Computed values

Formula & Symmetry & System & Method & Remark & Result & measured \\
\hline
HfZrGeSiO$_8$ & I$\bar{4}$, No. 82 & - & PBEsol & - & total (electronic + ionic) dielectric constant 17 & - \\
bcc Fe & Im-3m & (001) surface, 12.5 Å film & PBEsol & - & near-Fermi-level density of states (DOS, window half-width ≈ 0.2 eV) 1.210 states/eV per atom; spin polarization near the Fermi level 0.11 %; maximum site-projected spin moment 2.860 μ_B & - \\
rocksalt CdS & - & gold at the cadmium position (Au$_\text{Cd}$), 1 in 16 & SevenNet-l3i5 (machine-learned potential) & - & energy of substitution 1.5 eV & - \\
Pb$_6$S$_3$SeTe$_2$(110) & P2/m, No. 10 & 3.8 Å film & PBE & - & conduction band minimum below the vacuum level 3.8 eV & - \\
Zn6SeSTe4 & C2 & - & PET-MAD-S 1.6 (machine-learned potential) & - & mean atomic volume 26 Å³ per atom & - \\
CsLuS$_2$(11$\bar{2}$0) & R$\bar{3}$m, No. 166 & 4.0 Å film & MACE-MPA-0 (machine-learned potential) & - & surface energy per unit area 0.3 J/m2 & - \\
Al$_2$InGa$_9$N$_{12}$ & Cm, No. 8 & - & GFN1-xTB (tight binding) & - & bulk elastic modulus 93 GPa & - \\
Al$_2$PSb(11$\bar{2}$0) & R3m, No. 160 & 4.1 Å film & PBE+D3 & - & IP 5.5 eV & - \\
MgZnO2 & R-3m & (11-20) surface, 9.0 Å film & HSE06@PBE & - & calculated E$_g$ (direct) 2.859 eV & MgZnO2 (alloy, P63mc): band gap 4.5 eV (film) \\
InGaS$_2$ & - & two-dimensional crystal & r²SCAN & doubtful & IP 6.8 eV & - \\
K$_2$TiWO$_6$ & Amm2, No. 38 & - & r²SCAN & doubtful: the average over energy may be far from the value at the Fermi level itself, and can even change the other way & near-Fermi-level density of states (DOS, window half-width ≈ 0.4 eV) 0.025 states/eV per atom & - \\
Al$_4$AsP$_3$ & Pm, No. 6 & - & PBE & - & m$_h$* (harmonic average over directions) 0.230 mₑ; Voigt–Reuss–Hill shear modulus 40.90 GPa; E$_{VRH}$ 102.8 GPa; maximum phonon frequency at Γ (simulation cell) 438.3 cm^-1; formation energy referenced to the R$\bar{3}$m phases of AlP and AlAs 10.31 meV atom⁻¹; Voigt-Reuss-Hill Poisson ratio ν$_{VRH}$ 0.256 & - \\